First-principles data

silicon carbide [No. 119] ((001) in-plane biaxial strain of -2%) was studied in DFT-PBEsol, where its calculated band gap E$_{g}$ equals 0.00 eV. Experiment gives unstrained SiC (4H, P63mc) a band gap of 3.23 eV (300 K).
Within DFT-PBE, Mg$_{2}$AuIn [No. 25] ((010) in-plane biaxial strain of +1%) is found to have a d$_{max}$ from In to its first coordination shell of 3.496 Å and an ε$_{zz}$ (z normal to the (010) plane) of -0.724 %.
Within GFN1-xTB (tight binding), SnSi$_{3}$ [No. 42] (ε$_{biax}$ = +1.5% in the (010) plane, all other strains zero) is found to have an E$_{strained}$ − E$_{unstrained}$ of 5.955 meV per atom and a mean biaxial stress (tension positive) of 2.410 GPa.
Within DFT-PBE, tetragonal LaC2 [I4/mmm] is found to have an in-plane ρ$_{0}$ × λ (⊥ c) of 14.59 10⁻¹⁶ Ω m² and a (ρλ)_c of 9.770 10⁻¹⁶ Ω m².
Within r2SCAN+SOC, NiAs-type nickel bismuthide [No. 194] (under uniaxial strain of +2% in the [0001] direction) is found to have a density of electronic states g(E) within roughly 0.2 eV on either side of the Fermi level of 0.648 states/eV per atom, an average v$_{F}$ of 5.375 10⁵ m/s, an E$_{strained}$ − E$_{unstrained}$ of 1.682 meV per atom and a stress along the uniaxial loading direction (positive for tension) of 1.406 GPa.
hexagonal BaVSe$_{3}$ (ferromagnetic) was studied in DFT-PBE, where its density of electronic states g(E) within roughly 0.2 eV on either side of the Fermi level equals 0.769 states/eV per atom, its spin polarization P close to the Fermi level equals 69.69 % and its maximum atom-resolved spin moment equals 1.034 μ_B.
Within DFT (LDA), Ta$_{6}$WB$_{7}$ [No. 12] is found to have a density of electronic states g(E) within roughly 0.4 eV on either side of the Fermi level of 0.219 states/eV per atom.
Within PET-OMAD-S (machine-learned potential), TaSiGe$_{2}$ [No. 115] (remark: without LO-TO splitting) is found to have a highest-frequency Γ mode without LO–TO splitting of 343 1/cm.
Mg$_{3}$Ag$_{2}$Se$_{4}$ [No. 215] was studied in DFT-PBEsol, where its calculated minimum direct energy gap equals 0.709 eV.
Within PET-OMat-S (machine-learned potential), W$_{2}$Sn$_{2}$Se$_{3}$Te$_{5}$ [No. 156] (remark: doubtful: it includes the strain energy of another functional's geometry) is found to have an E$_{form}$ of -0.06 eV atom⁻¹.
Within B3LYP, RbLiIBr [No. 160] is found to have a calculated minimum direct energy gap of 5.021 eV.
BaSrHf2O6 [No. 121] was studied in DFT-PBE, where its V/N equals 14.4 A^3/atom.
Mg3SSeTe [P3m1] was studied in WC, where its calculated minimum direct energy gap equals 1.404 eV.
HfTiF8 [P2] was studied in PBE+D3(BJ), where its V/N equals 14.7 A^3/atom.
Within DFT-PBE, γ-cuprous bromide is found to have a V/N of 23.7 A^3/atom. Experimentally, it has a volume of 23.09 Å³/atom (diffraction).
Within PBE+D4, delafossite copper indium oxide is found to have a V/N of 14.1 A^3/atom. In experiments on CuInO2 (R-3m), the volume is 13.60 Å³/atom (diffraction).
rock-salt barium sulphide was studied in DFT-r2SCAN (remark: without LO-TO splitting), where its highest-frequency Γ mode without LO–TO splitting equals 146 1/cm. Measurements on BaS (Fm-3m) find a highest zone-centre phonon of 150 cm⁻¹ (infrared reflection TO mode).
Within MACE-MPA-0 (machine-learned potential), Mg$_{7}$Zr [No. 225] (remark: without LO-TO splitting) is found to have a highest-frequency Γ mode without LO–TO splitting of 235 1/cm.
Within MACE-MPA-0 (machine-learned potential), V$_{2}$CO [No. 166] ((0001) in-plane biaxial strain of +1%) is found to have an E$_{strained}$ − E$_{unstrained}$ of 1.959 meV per atom and a mean biaxial stress (tension positive) of 2.871 GPa.
Within DFT-PBEsol, tetragonal lead titanium oxide (under uniaxial strain of -1.6% in the [110] direction) is found to have a mean transverse normal strain of 1.685 %.
SnHgS2 [P4/mmm] was studied in DFT-PBEsol, where its V/N equals 21.8 A^3/atom.
Within PET-OMat-S (machine-learned potential), NiCo$_{2}$Se$_{4}$ [No. 227] ((001) in-plane biaxial strain of -1%) is found to have a V/N of 17.1 A^3/atom.
Within HSE06@PBE, Sr$_{2}$SbTaO$_{6}$ [No. 87] is found to have a calculated band gap E$_{g}$ of 2.98 eV.
MoZr$_{2}$C$_{2}$N [No. 156] was studied in DFT-PBEsol, where its (ρλ)_c equals 24.62 10⁻¹⁶ Ω m².
Within DFT-PBEsol, rutile NiF2 [P42/mnm] (remark: without LO-TO splitting) is found to have a highest-frequency Γ mode without LO–TO splitting of 490 1/cm.
Pt5PdGe2Si [Amm2] was studied in MACE-MPA-0 (machine-learned potential), where its lowest optical phonon frequency at Γ (imaginary shown as negative) equals 46.06 1/cm.
MgZnSc4Se8 [F-43m] was studied in DFT-PBEsol, where its V/N equals 23.7 A^3/atom.
Cu$_{2}$ClBr [No. 38] was studied in DFT-PBEsol, where its E$_{form}$ equals -0.22 eV atom⁻¹.
Within DFT-PBE, CoRu$_{2}$Ni [No. 8] is found to have a density of electronic states g(E) within roughly 0.2 eV on either side of the Fermi level of 1.291 states/eV per atom, an average v$_{F}$ of 3.127 10⁵ m/s, a spin polarization P close to the Fermi level of -17.96 % and a maximum atom-resolved spin moment of 0.979 μ_B.
Within DFT-HSE06, a sheet of NbSeI2 is found to have a calculated band gap E$_{g}$ of 1.39 eV.
Within PBE+U, SnSrTi2O6 [P4mm] (remark: doubtful) is found to have an effective mass of electrons of 0.79 m₀.
Within r2SCAN+rVV10, Sn$_{9}$Si$_{3}$O$_{16}$ [No. 21] ((001) in-plane biaxial strain of +3%) (remark: doubtful) is found to have a hole effective mass m$_{h}$* harmonically averaged over directions of 3.267 m₀.